Calculated properties

Pb₃SnSe₄ in Cmmm, orthorhombic, under biaxial strain of -1.5% in the (001) plane; PBE; average volume per atom: 29 A^3/atom
LiF (lithium fluoride) in F-43m, cubic, at 6 GPa; LAK; average volume per atom: 9 A^3/atom; vs lab value: LiF (Fm-3m) at ambient pressure: volume 8.17 Å³/atom (diffraction)
K3Ni2F7 in I4/mmm; PBE+U; average volume per atom: 15 A^3/atom
HfGe in Fm-3m, cubic; PBEsol; average volume per atom: 19 A^3/atom